According to PET-OMAD-S (machine-learned potential), KNaYScSe4 (space group P2/m, #10) (remark: without LO-TO splitting) has a maximum zone-center phonon frequency (no LO-TO splitting) of 245 cm-1.
According to rVV10, Mo2SeTe3 (space group Pm) (-3% uniaxial strain along [100]) (remark: without LO-TO splitting) has a maximum zone-center phonon frequency (no LO-TO splitting) of 293 cm-1.
According to HSE, Ba3SrTa2O9 (space group P-3m1, #164) ((10-10) in-plane biaxial strain of +1.2%) (remark: without LO-TO splitting) has a maximum zone-center phonon frequency (no LO-TO splitting) of 840 cm-1.
At the PET-OMat-S (machine-learned potential) level, carborundum (space group C2/m, #12) (uniaxial strain ∥ [100]: -3.6%) (remark: without LO-TO splitting) shows a maximum zone-center phonon frequency (no LO-TO splitting) of 1013 cm-1. In experiments on unstrained SiC (3C (zinc blende), F-43m), the highest zone-centre phonon is 797.5 cm⁻¹ (292 K, FTIR reflectance).